{"compound": "ordered BaTe0.25Se0.75", "space_group": "Pm-3m", "method": "GGA-PBEsol", "mass per unit volume [g cm⁻³]": 5.102, "mean nearest-neighbour distance [Å]": 3.338, "a-axis lattice constant [Å]": 6.675, "mean interatomic distance between tellurium and its 6 nearest neighbouring atoms [Å]": 3.338, "mean interatomic distance between selenium and its 6 nearest neighbouring atoms [Å]": 3.338}
{"compound": "K6InAs3", "space_group": "P2_1/m", "method": "GGA-PBE", "mass per unit volume [g cm⁻³]": 2.752, "mean nearest-neighbour distance [Å]": 3.087, "a-axis lattice constant [Å]": 10.27, "b-axis length [Å]": 5.883, "c [Å]": 11.67, "lattice angle β of the conventional cell [°]": 100.6}
{"compound": "TaAg4W3", "space_group": "Im-3m", "method": "GGA-PBE", "mass per unit volume [g cm⁻³]": 14.26, "mean nearest-neighbour distance [Å]": 2.802, "a-axis lattice constant [Å]": 6.472, "mean interatomic distance between tantalum and its 8 nearest neighbouring atoms [Å]": 2.802, "mean interatomic distance between silver and its 8 nearest neighbouring atoms [Å]": 2.802}
{"compound": "Mo4S3Se5", "space_group": "Pm", "method": "rev-vdW-DF2", "mass per unit volume [g cm⁻³]": 6.192, "mean nearest-neighbour distance [Å]": 2.462, "a-axis lattice constant [Å]": 5.627, "b-axis length [Å]": 3.251, "c [Å]": 12.82, "lattice angle β of the conventional cell [°]": 90.46}
{"compound": "Li4PH", "space_group": "I4_1/a", "method": "GGA-PBEsol", "mass per unit volume [g cm⁻³]": 1.185, "mean nearest-neighbour distance [Å]": 1.971, "a-axis lattice constant [Å]": 5.270, "c [Å]": 12.06, "mean interatomic distance between phosphorus and its 8 nearest neighbouring atoms [Å]": 2.465}
{"compound": "KNaAlGaTe4", "space_group": "I222", "method": "GGA-PBEsol", "mass per unit volume [g cm⁻³]": 4.716, "mean nearest-neighbour distance [Å]": 2.842, "a-axis lattice constant [Å]": 6.842, "b-axis length [Å]": 8.276, "c [Å]": 8.322, "mean interatomic distance between aluminum and its 4 nearest neighbouring atoms [Å]": 2.649}
{"compound": "ordered Rb0.25Na0.75H", "space_group": "Pm-3m", "method": "GGA-PBE", "mass per unit volume [g cm⁻³]": 1.802, "mean nearest-neighbour distance [Å]": 2.633, "a-axis lattice constant [Å]": 5.266, "mean interatomic distance between sodium and its 6 nearest neighbouring atoms [Å]": 2.633, "mean interatomic distance between rubidium and its 6 nearest neighbouring atoms [Å]": 2.633}
{"compound": "CaCdC2O6", "space_group": "R-3", "method": "GGA-PBEsol", "mass per unit volume [g cm⁻³]": 3.823, "mean nearest-neighbour distance [Å]": 1.500, "a-axis lattice constant [Å]": 4.987, "c [Å]": 16.49, "mean interatomic distance between calcium and its 6 nearest neighbouring atoms [Å]": 2.342, "mean interatomic distance between cadmium and its 6 nearest neighbouring atoms [Å]": 2.305}
{"compound": "YScAlInN4", "space_group": "Pmm2", "method": "GGA-PBE", "mass per unit volume [g cm⁻³]": 5.630, "mean nearest-neighbour distance [Å]": 2.203, "a-axis lattice constant [Å]": 3.274, "b-axis length [Å]": 4.615, "c [Å]": 6.476, "mean interatomic distance between indium and its 6 nearest neighbouring atoms [Å]": 2.295}
{"compound": "TeSe5", "space_group": "C2", "method": "r2SCAN+D3(BJ)", "mass per unit volume [g cm⁻³]": 5.116, "mean nearest-neighbour distance [Å]": 2.425, "a-axis lattice constant [Å]": 12.80, "b-axis length [Å]": 4.304, "c [Å]": 7.627, "lattice angle β of the conventional cell [°]": 126.2}
{"compound": "ordered Ta0.5Nb1.5O5", "space_group": "Pm", "method": "DFT-LDA", "mass per unit volume [g cm⁻³]": 4.410, "mean nearest-neighbour distance [Å]": 1.842, "a-axis lattice constant [Å]": 5.594, "b-axis length [Å]": 3.514, "c [Å]": 11.87, "lattice angle β of the conventional cell [°]": 90.02}
{"compound": "ScNbO4", "space_group": "Pc", "method": "GGA-PBEsol", "mass per unit volume [g cm⁻³]": 5.206, "mean nearest-neighbour distance [Å]": 1.977, "a-axis lattice constant [Å]": 4.990, "b-axis length [Å]": 5.070, "c [Å]": 5.157, "lattice angle β of the conventional cell [°]": 99.25}
{"compound": "In3GaScAlN6", "space_group": "Cm", "method": "GGA-PBEsol", "mass per unit volume [g cm⁻³]": 5.768, "mean nearest-neighbour distance [Å]": 2.001, "a-axis lattice constant [Å]": 17.76, "b-axis length [Å]": 3.385, "c [Å]": 5.461, "lattice angle β of the conventional cell [°]": 90.21}
{"compound": "Si4Ge3C", "space_group": "P-43m", "method": "r²SCAN", "mass per unit volume [g cm⁻³]": 3.945, "mean nearest-neighbour distance [Å]": 2.151, "a-axis lattice constant [Å]": 5.242, "mean interatomic distance between germanium and its 4 nearest neighbouring atoms [Å]": 2.363, "mean interatomic distance between carbon and its 4 nearest neighbouring atoms [Å]": 2.024}
{"compound": "MnFe3Pt5Ni7", "space_group": "P2", "method": "GGA-PBEsol", "mass per unit volume [g cm⁻³]": 13.53, "mean nearest-neighbour distance [Å]": 2.526, "a-axis lattice constant [Å]": 5.183, "b-axis length [Å]": 7.342, "c [Å]": 5.191, "lattice angle β of the conventional cell [°]": 91.26}
{"compound": "tetragonal TlInTe2", "space_group": "I4/mcm", "method": "r²SCAN", "mass per unit volume [g cm⁻³]": 6.989, "mean nearest-neighbour distance [Å]": 3.035, "a-axis lattice constant [Å]": 8.659, "c [Å]": 7.281, "mean interatomic distance between indium and its 4 nearest neighbouring atoms [Å]": 2.833, "expt.": "a = 8.48, c = 7.189 Å (tetragonal TlSe-type (B37), powder, X-ray diffraction)"}
{"compound": "PdTeSe", "space_group": "P213", "method": "r²SCAN", "mass per unit volume [g cm⁻³]": 7.675, "mean nearest-neighbour distance [Å]": 2.632, "a-axis lattice constant [Å]": 6.470, "mean interatomic distance between tellurium and its 4 nearest neighbouring atoms [Å]": 2.697, "mean interatomic distance between selenium and its 4 nearest neighbouring atoms [Å]": 2.660}
{"compound": "Sn2GeS3Se3", "space_group": "P31m", "method": "PBE+D3(BJ)", "mass per unit volume [g cm⁻³]": 5.136, "mean nearest-neighbour distance [Å]": 2.535, "a-axis lattice constant [Å]": 6.364, "c [Å]": 5.930, "mean interatomic distance between germanium and its 6 nearest neighbouring atoms [Å]": 2.521, "mean interatomic distance between tin and its 6 nearest neighbouring atoms [Å]": 2.646}
{"compound": "Mg3ZnO4", "space_group": "Pm-3m", "method": "GGA-PBE", "mass per unit volume [g cm⁻³]": 4.306, "mean nearest-neighbour distance [Å]": 2.136, "a-axis lattice constant [Å]": 4.273, "mean interatomic distance between zinc and its 6 nearest neighbouring atoms [Å]": 2.136, "mean interatomic distance between magnesium and its 6 nearest neighbouring atoms [Å]": 2.136}
{"compound": "SrZn5", "space_group": "P6/mmm", "method": "GGA-PBEsol", "mass per unit volume [g cm⁻³]": 6.463, "mean nearest-neighbour distance [Å]": 2.698, "a-axis lattice constant [Å]": 5.424, "c [Å]": 4.180, "mean interatomic distance between zinc and its 6 nearest neighbouring atoms [Å]": 2.632, "expt.": "a = 5.549, c = 4.283 Å (D2d)"}
{"compound": "Ba3Sr2CdO6", "space_group": "Pmmm", "method": "GGA-PBEsol", "mass per unit volume [g cm⁻³]": 6.024, "mean nearest-neighbour distance [Å]": 2.602, "a-axis lattice constant [Å]": 3.737, "b-axis length [Å]": 5.276, "c [Å]": 11.12, "mean interatomic distance between strontium and its 6 nearest neighbouring atoms [Å]": 2.661}
{"compound": "HfTiMo2O8", "space_group": "P2", "method": "GGA-PBE", "mass per unit volume [g cm⁻³]": 5.837, "mean nearest-neighbour distance [Å]": 2.001, "a-axis lattice constant [Å]": 5.582, "b-axis length [Å]": 5.587, "c [Å]": 5.702, "lattice angle β of the conventional cell [°]": 119.1}
{"compound": "Li2KAgF4", "space_group": "I-4", "method": "GGA-PBE", "mass per unit volume [g cm⁻³]": 3.467, "mean nearest-neighbour distance [Å]": 2.047, "a-axis lattice constant [Å]": 5.541, "mean interatomic distance between silver and its 4 nearest neighbouring atoms [Å]": 2.385, "mean interatomic distance between potassium and its 4 nearest neighbouring atoms [Å]": 2.630}
{"compound": "ordered In0.6Al0.4As", "space_group": "Imm2", "method": "GGA-PBEsol", "mass per unit volume [g cm⁻³]": 4.966, "mean nearest-neighbour distance [Å]": 2.509, "a-axis lattice constant [Å]": 4.185, "b-axis length [Å]": 20.90, "c [Å]": 5.910, "mean interatomic distance between aluminum and its 4 nearest neighbouring atoms [Å]": 2.471}